{"compound": "RbCu₂VS₄", "space_group": "Ama2, #40", "system": "substitutional Cs impurity at the Rb site, 1/4 substitution", "method": "DSH", "calculated width of the largest electronic gap close to EF [eV]": 3.323, "calculated gap between the highest occupied and lowest unoccupied levels [eV]": 3.323, "experiment": "undoped RbCu2VS4 (Ama2): band gap 1.45 eV (optical measurement)"}
{"compound": "CoCu2Al2", "space_group": "I4mm", "system": "Mn substituting for Co, 1 in 5", "method": "r2SCAN meta-GGA", "DOS near EF (about ±0.4 eV) [states/eV per atom]": 0.390, "spin polarization P close to the Fermi level [%]": -21.42, "total magnetization of the cell [μ_B]": 7.001, "maximum local spin moment [μ_B]": 3.531}
{"compound": "Zn2In2S5", "space_group": "R3m", "system": "Ag substituting for Zn (site 1 of 2), 1 in 8", "method": "r2SCAN+D3(BJ)", "lattice parameter a [angstrom]": 3.858, "unit-cell parameter c [angstrom]": 46.05, "average distance from the dopant site to its 4 nearest neighbors [angstrom]": 2.471, "relative change in volume per atom [%]": 1.134}
{"compound": "Ta5Mo4", "space_group": "I4/mmm", "system": "(110) surface, 6.8 Å film", "method": "DFT-LDA", "remark": "doubtful: it includes the strain energy of another functional's geometry", "E_surf [J/m²]": 3.23}
{"compound": "ordered Cd₀.₅Zn₀.₅SnAs₂", "space_group": "I4̄, #82", "method": "PET-MAD-S 1.6 (machine-learned potential)", "second-order elastic constant C44 [GPa]": 37.11, "ν (Hill average)": 0.291, "longitudinal sound speed in the polycrystalline material [km s⁻¹]": 4.069, "vt (polycrystal) [km s⁻¹]": 2.208, "Debye characteristic temperature from elastic data [K]": 245.1}
{"compound": "Hf₄ZnGeC₂", "space_group": "P6̄m2, #187", "system": "substitutional Ta impurity at the Hf site (site 2 of 2), 1/16 substitution", "method": "r2SCAN+D3(BJ)", "substitutional energy [eV]": 0.27}
{"compound": "Ti₂WCo₃Ge₃(010) surface", "space_group": "Amm2, #38", "system": "20.9 Å thick layer", "method": "HSE06 hybrid DFT", "remark": "doubtful: it includes the strain energy of another functional's geometry", "E_surf [J/m²]": 1.86}
{"compound": "ScInO3", "space_group": "R3", "system": "P substituting for O (site 2 of 2), 1 in 24", "method": "HSE12s", "calculated gap between the highest occupied and lowest unoccupied levels [eV]": 1.596, "total magnetization of the cell [μ_B]": 1, "maximum local spin moment [μ_B]": 0.455}
{"compound": "Pd₂AgSn", "space_group": "C2/m, #12", "method": "vdW-DF-C09", "remark": "doubtful: the average over energy may be far from the value at the Fermi level itself, and can even change the other way", "DOS near EF (about ±0.4 eV) [states/eV per atom]": 0.458}
{"compound": "CrTiSiN(112̄0) surface", "space_group": "R3m, #160", "system": "8.7 Å thick layer", "method": "HSE06 hybrid DFT", "remark": "doubtful: it includes the strain energy of another functional's geometry", "E_surf [J/m²]": 1.45}
{"compound": "Ba8Ir4Al3Ga", "space_group": "R3m", "method": "r2SCAN meta-GGA", "DOS near EF (about ±0.4 eV) [states/eV per atom]": 0.895, "Ba₂IrAl–Ba₂IrGa mixing energy (R3m endmembers as reference) [meV atom⁻¹]": -0.535}
{"compound": "La₃NiSn(101̄0) surface", "space_group": "P6₃/mmc, #194", "system": "12.8 Å thick layer", "method": "HISS", "work function φ [eV]": 3.04}
{"compound": "Ga₅N₂As₂Sb(112̄0) surface", "space_group": "R3m, #160", "system": "3.7 Å thick layer", "method": "HSE06 hybrid DFT", "calculated VBM–CBM gap [eV]": 2.33}
{"compound": "Zr₃Ti₃SiAs₂(101̄0) surface", "space_group": "P6̄2m, #189", "system": "6.0 Å thick layer", "method": "r2SCAN meta-GGA", "E_surf [J/m²]": 1.96}
{"compound": "Co₆ZrSi₄", "space_group": "P6̄m2, #187", "system": "neutral Si monovacancy (6-fold site), 33 atoms/cell", "method": "GGA-PBEsol", "DOS near EF (about ±0.4 eV) [states/eV per atom]": 0.773, "spin polarization P close to the Fermi level [%]": -1.10, "total magnetization of the cell [μ_B]": 0.277, "maximum local spin moment [μ_B]": 0.071}
{"compound": "NbW4Mo", "space_group": "C2/m", "system": "Zr substituting for W (next to 2 Mo, 1 Nb and 5 W), 1 in 24", "method": "MACE-MPA-0 (machine-learned potential)", "substitutional energy [eV]": 0.29}